SiS2-type beryllium chloride, biaxially strained by +2% in the (100) plane; LDA (remark: without LO-TO splitting); highest Γ-point phonon frequency 693 1/cm
Mg2SSe in R3m, No. 160; PBEsol (remark: without LO-TO splitting); highest Γ-point phonon frequency 337 1/cm
SbFeO3 in R3c, No. 161; PET-OMat-S (machine-learned potential) (remark: without LO-TO splitting); highest Γ-point phonon frequency 674 1/cm
mercury zinc telluride (HgZnTe2) in P-4m2, No. 115, -2.25% strain along [110], no Poisson relaxation; PBEsol (remark: without LO-TO splitting); highest Γ-point phonon frequency 183 1/cm
SnSiO4 in Cmmm, -1.5% biaxial strain in the (001) plane, other dimensions held; PET-MAD-S 1.6 (machine-learned potential) (remark: without LO-TO splitting); highest Γ-point phonon frequency 893 1/cm
wurtzite aluminum nitride, biaxially strained by +0.8% in the (10-10) plane; PBEsol (remark: without LO-TO splitting); highest Γ-point phonon frequency 706 1/cm; vs experimental value: AlN (F-43m): highest zone-centre phonon = 646 cm⁻¹ (film, infrared spectroscopic ellipsometry)
K4BiAsO5 in Amm2, No. 38; PBEsol+D3 (remark: without LO-TO splitting); highest Γ-point phonon frequency 718 1/cm
GeTi2O6 in C222, No. 21; PBE (remark: without LO-TO splitting); highest Γ-point phonon frequency 968 1/cm
lithium bismuth hafnium oxide (LiBiHf2O6) in P4/mmm, No. 123; MACE-MPA-0 (machine-learned potential) (remark: without LO-TO splitting); highest Γ-point phonon frequency 792 1/cm
sodium ferrate in Cmcm, No. 63, biaxially strained by -1.6% in the (001) plane; PBE (remark: without LO-TO splitting); highest Γ-point phonon frequency 880 1/cm
aluminum gallium nitride (AlGa3N4) in P3m1, No. 156, uniaxially strained by -1.5% along [11-20]; GFN1-xTB (tight binding) (remark: without LO-TO splitting); highest Γ-point phonon frequency 524 1/cm
Bi2Te2Se in R-3m, No. 166; SevenNet-0+D3(BJ) (machine-learned potential) (remark: without LO-TO splitting); highest Γ-point phonon frequency 146 1/cm; vs experimental value: highest zone-centre phonon = 154.6 cm⁻¹ (ordered tetradymite, quintuple layers Te-Bi-Se-Bi-Te, single crystal, 10 K, Raman scattering)
Ni-Al compound NiAl2 in P-3m1, No. 164, uniaxially strained by -2.4% along [0001]; EAM (force field) (remark: without LO-TO splitting); highest Γ-point phonon frequency 349 1/cm
CSi3 in R3m, No. 160; PBEsol (remark: without LO-TO splitting); highest Γ-point phonon frequency 706 1/cm
carbon, two-dimensional structure; BLYP (remark: without LO-TO splitting); highest Γ-point phonon frequency 1523 1/cm
Au-In-Bi compound Au4InBi in R3, No. 146, +3% strain along [0001], no Poisson relaxation; LDA (remark: without LO-TO splitting); highest Γ-point phonon frequency 205 1/cm
hcp palladium in P6_3/mmc, No. 194; MACE-MPA-0 (machine-learned potential) (remark: without LO-TO splitting); highest Γ-point phonon frequency 193 1/cm
L12 Pd3Fe; SevenNet-l3i5 (machine-learned potential) (remark: without LO-TO splitting); highest Γ-point phonon frequency 214 1/cm
hafnium germanate in Cmmm, No. 65, using the HfSiO4 cell parameters; PBE (remark: without LO-TO splitting); highest Γ-point phonon frequency 879 1/cm
aluminum indium nitride (Al2InN3) in I4/mmm, No. 139; PBEsol (remark: without LO-TO splitting); highest Γ-point phonon frequency 717 1/cm
gallium scandium nitride (GaSc3N4) in P-6m2, No. 187; PBEsol (remark: without LO-TO splitting); highest Γ-point phonon frequency 654 1/cm
Sr-In-Sn compound SrInSn in P6_3/mmc, No. 194; r²SCAN (remark: without LO-TO splitting); highest Γ-point phonon frequency 165 1/cm
AgAl in P-6m2, +1.6% biaxial strain in the (0001) plane; PBEsol (remark: without LO-TO splitting); highest Γ-point phonon frequency 260 1/cm
hcp hafnium; PBE (remark: without LO-TO splitting); highest Γ-point phonon frequency 97 1/cm
rock-salt potassium fluoride, uniaxially strained by +1% along [111]; PBEsol (remark: without LO-TO splitting); highest Γ-point phonon frequency 182 1/cm; vs experimental value: unstrained KF (Fm-3m): highest zone-centre phonon = 185.8 cm⁻¹
hafnium germanide (HfGe) in F-43m, No. 216; RPBE (remark: without LO-TO splitting); highest Γ-point phonon frequency 193 1/cm
ZrTa2 in I4/mmm, +3% uniaxial strain along [001], other dimensions held; PBEsol (remark: without LO-TO splitting); highest Γ-point phonon frequency 159 1/cm
δ′-niobium nitride, +1.6% biaxial (0001) strain at constant perpendicular cell length; PBE (remark: without LO-TO splitting); highest Γ-point phonon frequency 613 1/cm
Cs4SeS4 in P-43m, No. 215, biaxially strained by +1.5% in the (111) plane; PBEsol (remark: without LO-TO splitting); highest Γ-point phonon frequency 278 1/cm
wurtzite gallium arsenide, under 2 GPa pressure; PBEsol (remark: without LO-TO splitting); highest Γ-point phonon frequency 273 1/cm; vs experimental value: GaAs (P63mc): highest zone-centre phonon = 267 cm⁻¹ (nanostructure, Raman scattering at room temperature)
LiBeAs in P4/nmm, +2.25% biaxial strain in the (110) plane; PBE+D3 (remark: doubtful; without LO-TO splitting); highest Γ-point phonon frequency 713 1/cm
tin germanide (SnGe) in F-43m, No. 216; optB86b-vdW (remark: without LO-TO splitting); highest Γ-point phonon frequency 223 1/cm